First-principles data

Within HSE06, Zn3Ga4Ge3N10 (space group P1) is found to have a theoretical smallest direct gap of 3.16 eV, a theoretical band-gap energy (incl. SOC) of 3.15 eV, a volumetric mass density of 6.09 g/cc and an E<sub>compound</sub> − E<sub>competing</sub> phases of 5 meV per atom.

NaCu<sub>2</sub>AsS<sub>4</sub> (space group I-42m) was studied in HSE06+D3, where its theoretical smallest direct gap equals 2.37 eV, its theoretical band-gap energy (incl. SOC) equals 2.32 eV, its volumetric mass density equals 3.80 g/cc and its E<sub>compound</sub> − E<sub>competing</sub> phases equals 24 meV per atom.

Within r2SCAN, NaLaTi<sub>2</sub>O<sub>6</sub> (space group R3) is found to have a theoretical smallest direct gap of 2.78 eV.

Ca<sub>3</sub>GeSe<sub>3</sub>S (space group R3m) was studied in r²SCAN+rVV10, where its theoretical smallest direct gap equals 2.07 eV.

LiInO<sub>2</sub> (space group I4<sub>1</sub>/amd) was studied in HSE06, where its theoretical smallest direct gap equals 4.15 eV, its theoretical band-gap energy (incl. SOC) equals 3.40 eV, its volumetric mass density equals 5.84 g/cc and its E<sub>compound</sub> − E<sub>competing</sub> phases equals -35 meV per atom. As measured, it has a band gap of 4.0 eV (tetragonal, powder, UV-vis diffuse reflectance).

LiAl<sub>3</sub>As<sub>2</sub>Se<sub>2</sub> (space group P-4m2) was studied in r²SCAN+rVV10, where its theoretical smallest direct gap equals 2.21 eV.

Within r²SCAN+U, Nd<sub>3</sub>Cu<sub>2</sub>Ti(PO<sub>4</sub>)(SO<sub>4</sub>)<sub>3</sub>(TeO<sub>3</sub>)<sub>4</sub> (space group P1) (remark: 4f levels left out) is found to have a theoretical smallest direct gap of 2.49 eV.

Within HSE06, KCaY(PO<sub>4</sub>)<sub>2</sub> (space group P6<sub>4</sub>) is found to have a theoretical smallest direct gap of 6.77 eV.

KBe<sub>4</sub>P<sub>3</sub> (space group P4/mmm) was studied in HSE06, where its theoretical smallest direct gap equals 1.64 eV.

Within HSE06, MgBe2F6 (space group C2/c) is found to have a theoretical smallest direct gap of 9.91 eV.

Within HSE06, Tl<sub>2</sub>TiO<sub>5</sub> (space group Pnma) is found to have a theoretical smallest direct gap of 1.88 eV and a theoretical band-gap energy (incl. SOC) of 1.88 eV.

Fe-microcline (KFeSi<sub>3</sub>O<sub>8</sub>) was studied in r²SCANh, where its theoretical smallest direct gap equals 4.37 eV, its volumetric mass density equals 2.71 g/cc and its E<sub>compound</sub> − E<sub>competing</sub> phases equals -21 meV per atom. Experiment gives it a density of 2.727 g/cm³ (Fe-microcline, 298 K, X-ray diffraction).

Mg<sub>3</sub>S<sub>3</sub>Cl<sub>4</sub> (space group Cm) was studied in HSE06, where its theoretical smallest direct gap equals 3.02 eV.

Sr4Be2Sb2S3 (space group P-3m1) was studied in HSE06, where its theoretical smallest direct gap equals 1.86 eV and its theoretical band-gap energy (incl. SOC) equals 0.68 eV.

Within HSE06, Cs<sub>2</sub>In<sub>6</sub>Ge<sub>3</sub>Te<sub>14</sub> (space group P-3m1) is found to have a theoretical smallest direct gap of 1.42 eV.

Within HSE06, PbLa<sub>2</sub>O<sub>4</sub> (space group Fd-3m) is found to have a theoretical smallest direct gap of 4.08 eV and a theoretical band-gap energy (incl. SOC) of 3.25 eV.

TaPO<sub>5</sub> (space group P-4m2) was studied in HSE06, where its theoretical smallest direct gap equals 3.58 eV.

Na2Cu(SO4)2 (space group C2/m) was studied in r²SCAN+U+rVV10, where its theoretical smallest direct gap equals 2.38 eV.

Within HSE06, K<sub>3</sub>WAsSe<sub>3</sub> (space group Pnma) is found to have a theoretical smallest direct gap of 1.93 eV and a theoretical band-gap energy (incl. SOC) of 1.90 eV.

Within HSE06, SrNiO3 (space group Pnma) is found to have a theoretical smallest direct gap of 3.34 eV and a theoretical band-gap energy (incl. SOC) of 3.25 eV.

Within HSE06, Li<sub>16</sub>Zn<sub>8</sub>Al<sub>16</sub>Se<sub>39</sub> (space group P1) is found to have a theoretical smallest direct gap of 3.24 eV and a theoretical band-gap energy (incl. SOC) of 3.20 eV.

Within HSE06, CsYTi<sub>2</sub>O<sub>6</sub> (space group P4/mmm) is found to have a theoretical smallest direct gap of 4.28 eV.

Within HSE06, Zn<sub>4</sub>Se<sub>3</sub>S (space group P-43m) is found to have a theoretical smallest direct gap of 2.50 eV, a theoretical band-gap energy (incl. SOC) of 2.38 eV, a volumetric mass density of 4.93 g/cc and an E<sub>compound</sub> − E<sub>competing</sub> phases of 8 meV per atom.

Within HSE06, 3R-MoS<sub>2</sub> is found to have a theoretical smallest direct gap of 2.14 eV and a theoretical band-gap energy (incl. SOC) of 1.41 eV.